MgCd2S2Se in Imm2 (at 1 GPa) was studied in DFT (r2SCAN), where its atomic volume equals 25.2 Å³/atom.
Within hybrid DFT (HSE06), HfNbCN in I4₁md, no. 109 is found to have an atomic volume of 11.4 Å³/atom.
NaBiF₆ (sodium hexafluorobismuthate) in R3̄, no. 148 was studied in PBEsol+D3(BJ), where its atomic volume equals 15.1 Å³/atom. When NaBiF6 (R-3) is measured, the volume is 16.36 Å³/atom (diffraction).
Within DFT-PBEsol, NiAs-type vanadium monophosphide (relaxed from the NiAs structure type) is found to have an atomic volume of 12.9 Å³/atom. In experiments on it, the volume is 13.62 Å³/atom (diffraction).